GaMgSiN3 (No. 9) by GGA-PBEsol → mean atomic volume 10.9 Å³ per atom
Ru3V5 (No. 123), (001) biaxial strain, ε = +2.25% by rVV10 → mean atomic volume 14.0 Å³ per atom
GaAuPdPt (No. 99) by optB86b-vdW → mean atomic volume 15.4 Å³ per atom
BiGa2Pd8 (No. 12) by SevenNet-0 (machine-learned potential) → mean atomic volume 16.3 Å³ per atom
NiFeRh2Zr8 (No. 90) by MACE-MPA-0 (machine-learned potential) → mean atomic volume 19.5 Å³ per atom
VHf2Se4Te2 (No. 156) by rev-vdW-DF2 → mean atomic volume 25.7 Å³ per atom
Cu2As2SeS (No. 7) by rev-vdW-DF2 → mean atomic volume 17.7 Å³ per atom
BiTl (No. 87) by r²SCAN → mean atomic volume 32.8 Å³ per atom
CuPdAsSeS (No. 36) by r²SCAN → mean atomic volume 18.6 Å³ per atom
ZnIr2Ge (Fm-3m) by PET-OMat-S (machine-learned potential) → mean atomic volume 14.2 Å³ per atom
Cu6Co3TiZr2 (No. 69) by EAM (force field) (remark: doubtful: it relaxed to a cell whose proportions differ from the given one's by over 8%) → mean atomic volume 13.3 Å³ per atom
Ge2S3H2 (R-3), at 3 GPa by HSE06+D3 → mean atomic volume 18.1 Å³ per atom
C6H14N8NiO2 (P21/c), at 8 GPa by rVV10 → mean atomic volume 7.0 Å³ per atom; vs observed: C6H14N8NiO2 (P21/c) at ambient pressure: volume 8.97 Å³/atom (100 K, diffraction)
Ag2Cu5 (I4/mmm), started as I4/mmm by SevenNet-l3i5 (machine-learned potential) → mean atomic volume 13.6 Å³ per atom
Sn2Ti5ZrO (No. 8) by SevenNet-0 (machine-learned potential) → mean atomic volume 16.9 Å³ per atom
Pt5Yb (No. 191) by r²SCAN → mean atomic volume 17.9 Å³ per atom
C6Br6 (No. 14), (100) biaxial strain, ε = -1.5% by HSE06+D3 → mean atomic volume 22.7 Å³ per atom
CuPtCo3 (No. 160) by r²SCAN → mean atomic volume 12.2 Å³ per atom
AlNi4Y2Si3 (No. 115), (001) biaxial strain, ε = -0.8% by PET-OMat-S (machine-learned potential) → mean atomic volume 15.1 Å³ per atom
Ti4MgCaO10 (No. 38), uniaxial strain ε = +0.5% along [001] by r²SCAN → mean atomic volume 13.9 Å³ per atom
V2In2C (P63/mmc) by PET-OMat-S (machine-learned potential) → mean atomic volume 15.8 Å³ per atom
Ti3MgN (No. 221) by MS0 → mean atomic volume 14.6 Å³ per atom
AlIn2Se4 (No. 121) by PET-OMat-S (machine-learned potential) → mean atomic volume 31.1 Å³ per atom
Cu4Cd2HfSnS8 (Amm2), -1.6% uniaxial strain along [100] by PET-MAD-S 1.6+D3(BJ) (machine-learned potential) → mean atomic volume 20.6 Å³ per atom
AlCuZr4 (No. 123) by PET-OMat-S (machine-learned potential) → mean atomic volume 20.2 Å³ per atom
Au2VTa5 (No. 115) by GGA-PBEsol → mean atomic volume 16.9 Å³ per atom
ZnMgSe2 (No. 8) by PET-MAD-S 1.6 (machine-learned potential) → mean atomic volume 24.6 Å³ per atom
Al7Ni2Nb2Ta (No. 8), uniaxial strain ε = -1.5% along [010] by PET-OMat-S (machine-learned potential) → mean atomic volume 15.1 Å³ per atom
Ag2Mn3Ir (No. 6), (001) biaxial strain, ε = -2% by CHGNet 0.3.0 (machine-learned potential) → mean atomic volume 15.2 Å³ per atom
B4N3As (No. 38) by GFN1-xTB (tight binding) → mean atomic volume 7.9 Å³ per atom
SnSSe (Pmc21) by rev-vdW-DF2 → mean atomic volume 24.7 Å³ per atom
Sc3GaAl2N6 (Cm), +0.8% uniaxial strain along [001] by PET-MAD-S 1.6+D3(BJ) (machine-learned potential) → mean atomic volume 12.0 Å³ per atom